DFT results

PbPd₃S₄ (space group #47)
functional: PET-OMat-S (machine-learned potential)
lowest optical phonon at the zone centre (negative if imaginary): -61.02 cm⁻¹

WMoN2 (space group P-3m1)
functional: SevenNet-0 (machine-learned potential)
remark: without LO-TO splitting
top optical phonon: 716 cm⁻¹

ZrN (space group #194), -3% [11̄00] uniaxial strain
functional: RPBE
density of states within about 0.2 eV of the Fermi level: 0.288 states/eV per atom
energy relative to the unstrained cell: 14.88 meV/atom
uniaxial stress, positive in tension: -12.77 GPa

FePtNi (space group #156), -0.5% (0001) biaxial strain
functional: DFT-PBE
strain normal to the (0001) plane: 0.362 %

SnSi6C7 (space group R3m), +1.5% uniaxial strain along [11-20]
functional: DFT-PBE
mean electron mass: 0.40 electron masses

high-temperature clinoenstatite (MgSiO3) (space group C2/c)
functional: DFT-PBE
volume: 10.6 Å³ per atom
experiment: MgSiO3 (Pbca): volume = 10.40 Å³/atom (diffraction)

Si
functional: DFT-PBEsol
volume: 20.1 Å³ per atom
experiment: volume = 20.02 Å³/atom (298 K, diffraction)

Fe₃Rh₃AsP₂ (space group #6), uniaxially strained by +2.25% along [010], zero transverse strain
functional: DFT-PBE
calculated band gap: 0.00 eV

L10 NiPd (space group #123)
functional: DFT (LDA)
volume: 12.2 Å³ per atom

PbGe₃Se₈ (space group #65)
functional: PET-OMat-S (machine-learned potential)
remark: without LO-TO splitting
top optical phonon: 192 cm⁻¹

ordered Ta₀.₅Nb₀.₅Se₄ (space group #89), -1.5% (001) biaxial strain
functional: DFT-PBE
calculated band gap: 0.00 eV

LiAgIn₂S₄ (space group #82), lattice parameters set to LiAgIn₂Se₄ values
functional: PET-OMAD-S (machine-learned potential)
shear modulus (Hill average): 17.92 GPa
Young's modulus (Hill average): 42.88 GPa
elastic constant C11: 37.65 GPa
elastic constant C12: 12.92 GPa
elastic constant C13: 16.93 GPa
elastic constant C33: 44.78 GPa

InBP₂ (space group #160), -1.2% (0001) biaxial strain
functional: DFT-r2SCAN
density of states within about 0.2 eV of the Fermi level: 0.083 states/eV per atom

Al₂GaBAs₄ (space group #111)
functional: MACE-MPA-0 (machine-learned potential)
volume: 21.0 Å³ per atom

ordered Zn₀.₅Hg₀.₅S₀.₅Se₀.₅ (space group #25), +3% (001) biaxial strain
functional: DFT-PBEsol
remark: doubtful: the gap is so narrow that the bands may be crossed or inverted
calculated smallest direct gap: 0.107 eV

CeCo₃Ag₂ (space group #191)
functional: PET-OMat-S (machine-learned potential)
volume: 16.8 Å³ per atom

VPtSe₂Te₂ (space group #10)
functional: r²SCAN+rVV10
density of states within about 0.2 eV of the Fermi level: 0.398 states/eV per atom
spin polarisation near the Fermi level: 37.64 %
largest spin moment on one atom: 1.753 μB

CuAu-ordered In₀.₅Ga₀.₅Sb
functional: DFT-PBE
remark: doubtful
shear modulus (Hill average): 21.45 GPa
Young's modulus (Hill average): 54.64 GPa
elastic constant C11: 69.50 GPa
elastic constant C12: 21.28 GPa
elastic constant C13: 29.49 GPa
elastic constant C33: 62.81 GPa

MgEu₄Rh (space group #216)
functional: PBE+U
energy of formation: -0.21 eV per atom

ZnO, applied [11̄00]–[0001] shear of +1.8%
functional: DFT-PBE
energy relative to the unstrained cell: 0.467 meV/atom
shear stress: 0.664 GPa

KMgSb (space group P4/nmm), -3% biaxial strain in the (110) plane
functional: r²SCAN+D4
calculated smallest direct gap: 1.675 eV

Li8ZrO6 (space group R-3), +5.4% shear strain between [11-20] and [1-100]
functional: SevenNet-l3i5+D3(BJ) (machine-learned potential)
energy relative to the unstrained cell: 4.562 meV/atom
shear stress: 3.052 GPa

ordered Ge₀.₁₂₅Si₀.₈₇₅ (space group #25), applied [100]–[010] shear of +3%
functional: DFT (LDA)
calculated band gap: 0.27 eV

LaMnPO (space group P4/nmm), at 4 GPa
functional: DFT-r2SCAN
largest spin moment on one atom: 3.619 μB
experiment: LaMnPO (ZrCuSiAs type tetragonal, P4/nmm) at ambient pressure: ordered moment = 3.28 μB (powder, for Mn, neutron diffraction)